Computed values

When SrCu2GeS4 (P3221) is calculated with MS0, the volume is 20.7 Å³/atom. When SrCu2GeS4 (P32) is measured, the volume is 20.81 Å³/atom (diffraction).
We ran OFR2 on Zn3Se2Te (P3m1, No. 156) and found that its volume is 24.1 Å³/atom.
When CaV2O6 (C2/m, No. 12) (ε_biax = +1.2% in the (001) plane) is calculated with DFT (PBEsol), the volume is 14.8 Å³/atom.
When hexagonal Pd2Ge (P-62m, No. 189) is calculated with MS2, the volume is 14.8 Å³/atom.
When AuAlTeSe (P4mm) (at 2 GPa) is calculated with DFT (r2SCAN), the volume is 21.8 Å³/atom.
We ran MACE-MPA-0 (machine-learned potential) on BaCa2Sn (Cmcm, No. 63) (ε_biax = +0.8% in the (001) plane) (remark: doubtful: it relaxed to a cell whose proportions differ from the given one's by over 8%) and found that its volume is 40.3 Å³/atom.
When C50H60N4S2 (P-1, No. 2) is calculated with r2SCAN+D4 (remark: doubtful: the cell isn't fully relaxed), the volume is 9.1 Å³/atom. Measurements on it find a volume of 9.71 Å³/atom (293 K, diffraction).
We ran DFT-LDA on ordered Nb2In0.5Ga0.5C (P-6m2, No. 187) and found that its volume is 14.7 Å³/atom.
We ran EAM (force field) on CoPt2Ni9 (P4/mmm, No. 123) (-1.6% strain applied along the [100] axis) and found that its volume is 11.2 Å³/atom.
When C6Cl4S4 (P21/c, No. 14) (+2.4% strain applied along the [001] axis) is calculated with SevenNet-l3i5+D3(BJ) (machine-learned potential) (remark: doubtful: it relaxed to a cell whose proportions differ from the given one's by over 8%), the volume is 19.5 Å³/atom.
When PbI4 (I-42m, No. 121) is calculated with r2SCAN+D3(BJ), the volume is 45.8 Å³/atom.
When In3SiSn4 (Cmmm) is calculated with DFT (r2SCAN), the volume is 25.7 Å³/atom.
We ran DFT-LDA on PuRu3C (Pm-3m, No. 221) and found that its volume is 13.6 Å³/atom.
We ran r2SCAN+D3(BJ) on VS2 (P-6m2, No. 187) and found that its volume is 17.9 Å³/atom.
We ran DFT (r2SCAN) on Be3Zn4S5Se2 (R3m, No. 160) and found that its volume is 18.2 Å³/atom.
We ran DFT (r2SCAN) on BaCa2NP (P4/mmm, No. 123) and found that its volume is 24.7 Å³/atom.
We ran MACE-MPA-0 (machine-learned potential) on TaMoCo (P3m1, No. 156) and found that its volume is 15.0 Å³/atom.
We ran SevenNet-0 (machine-learned potential) on Ce2CN2O2 (P-3m1, No. 164) and found that its volume is 15.8 Å³/atom.
We ran DFT (r2SCAN) on CrTe (I-4m2, No. 119) (remark: not the ground state) and found that its volume is 27.4 Å³/atom. Experimentally, CrTe (P63/mmc) has a volume of 21.31 Å³/atom (diffraction).
When LaInCuTeSe2 (Pm, No. 6) is calculated with DFT (r2SCAN), the volume is 29.1 Å³/atom.
We ran DFT (PBEsol) on PtMoO4 (P21212) and found that its volume is 11.0 Å³/atom.
When AgH4WNS4 (I-4) is calculated with HSE06+D3, the volume is 17.0 Å³/atom.
We ran MACE-MPA-0 (machine-learned potential) on Ti2TaV3C4 (P-3m1, No. 164) and found that its volume is 11.8 Å³/atom.
We ran DFT (r2SCAN) on PdGe3 (Pmmn, No. 59) and found that its volume is 17.5 Å³/atom.
We ran PET-OMat-S (machine-learned potential) on PtAg3 (Pm-3m, No. 221) (under 8 GPa pressure) and found that its volume is 16.1 Å³/atom.
When TiCr2NbO8 (C222, No. 21) (under 1.5 GPa pressure) is calculated with MACE-MPA-0 (machine-learned potential), the volume is 11.9 Å³/atom.
We ran DFT (r2SCAN) on ZrVCu2Si4 (P4mm) and found that its volume is 14.0 Å³/atom.
When Ca2ZrS2Se2 (I4/mmm, No. 139) is calculated with DFT (r2SCAN), the volume is 26.0 Å³/atom.
We ran SevenNet-l3i5 (machine-learned potential) on WPd4 (I4/m, No. 87) and found that its volume is 15.2 Å³/atom.
We ran PET-OMat-S (machine-learned potential) on ordered Sn0.5Si0.5C6 (R3m, No. 160) and found that its volume is 7.8 Å³/atom.
We ran vdW-DF2 on Co2Pt2NiAl (C2/m) (spins parallel) and found that its volume is 14.1 Å³/atom.
When SiO2 (P21/c, No. 14) (ε_biax = -2.25% in the (100) plane) is calculated with DFT (r2SCAN), the volume is 15.2 Å³/atom. Experimentally, unstrained SiO2 (P3121) has a volume of 12.58 Å³/atom (diffraction).